ordered In0.75Ga0.25Sb (I-42m), uniaxial [110] strain of +2% by PBEsol => V/N 33.3 Å^3/atom
YMn2Co2 (I4/mmm), (110) in-plane biaxial strain of -0.5% by r²SCAN (remark: doubtful) => V/N 15.4 Å^3/atom
RbHgCO3F (P-6m2) by SevenNet-0 (machine-learned potential) => V/N 15.9 Å^3/atom
Al5SeP4 (R-3m) by PBEsol => V/N 16.6 Å^3/atom
Pb4MgSeTe4 (I4/mmm) by r²SCAN => V/N 32.8 Å^3/atom
ZnS (P3m1), (10-10) in-plane biaxial strain of +2% by r²SCAN => V/N 20.0 Å^3/atom; vs expt.: unstrained ZnS (8-layer polytype, P63mc): volume 19.71 Å³/atom (diffraction)
ordered Sr0.5Ca0.5O (R-3m), (0001) in-plane biaxial strain of +2% by PET-OMat-S+D3(BJ) (machine-learned potential) => V/N 15.8 Å^3/atom
La2SnBr2 (R-3m) by optB88-vdW => V/N 36.2 Å^3/atom
Ta7Mo (I4/mmm), (001) in-plane biaxial strain of +1% by PET-OMat-S (machine-learned potential) => V/N 18.0 Å^3/atom
VTaGe (I4/mmm) by PET-OMat-S (machine-learned potential) => V/N 16.5 Å^3/atom
BaMnAs (P4/nmm) by SevenNet-0 (machine-learned potential) (remark: doubtful: it relaxed to a cell whose proportions differ from the given one's by over 8%) => V/N 30.9 Å^3/atom
ordered Au2Al0.5Ga0.5 (Pmc21) by HSE06 => V/N 16.8 Å^3/atom
Cd5Pb3S7Te (Cm) by HSE06 => V/N 28.9 Å^3/atom
BaAsO3 (Fm-3m) by PBEsol => V/N 12.9 Å^3/atom
Ti3Pd2PtGe2Si (Amm2), uniaxial [001] strain of +3% by r²SCAN => V/N 15.4 Å^3/atom
LaRh2P (Cmmm) by r²SCAN => V/N 18.3 Å^3/atom
Ba3Sr3Zn2CdSn3 (Imm2) by HSE06 => V/N 35.0 Å^3/atom
Li2RhGa (F-43m), (001) in-plane biaxial strain of +1.2% by MACE-MPA-0 (machine-learned potential) => V/N 13.7 Å^3/atom; vs expt.: unstrained Li2RhGa (F-43m): volume 13.72 Å³/atom (diffraction)
Tl2Se (P-3m1) by r²SCAN => V/N 33.2 Å^3/atom
Al5InSb2As4 (P3m1) by revTPSS => V/N 25.9 Å^3/atom
SrPdAs2O6 (R3m) by LDA => V/N 15.7 Å^3/atom
Te3Se4 (C2/m) by LDA => V/N 29.0 Å^3/atom
Ti8CdCu3 (C2/m), uniaxial [001] strain of +1.2% by PET-OMAD-S (machine-learned potential) => V/N 15.6 Å^3/atom
RuGa2 (Fddd) by PBEsol => V/N 14.0 Å^3/atom
Y3Cu2Pd2Ga4 (Cm) by r²SCAN => V/N 18.4 Å^3/atom
Mn7Co (I4/mmm) by SevenNet-0 (machine-learned potential) => V/N 10.8 Å^3/atom
Ba3In2O6 (I4/mmm), (001) in-plane biaxial strain of -0.8% by PET-OMat-S (machine-learned potential) => V/N 17.9 Å^3/atom; vs expt.: unstrained Ba3In2O6 (I4/mmm): volume 17.33 Å³/atom (diffraction)
InAl5As3P3 (P3m1) by GFN1-xTB (tight binding) => V/N 22.3 Å^3/atom
Ta2SnS4Te2 (P3m1) by r2SCAN+D3(BJ) => V/N 22.8 Å^3/atom
La3Cr2N6 (I4/mmm), spins alternating (100) planes by PBEsol => V/N 13.0 Å^3/atom
MgB2GeO6 (R-3), at 4 GPa by r²SCAN => V/N 8.5 Å^3/atom
PbCdSnS3 (P3m1) by HSE06 => V/N 23.8 Å^3/atom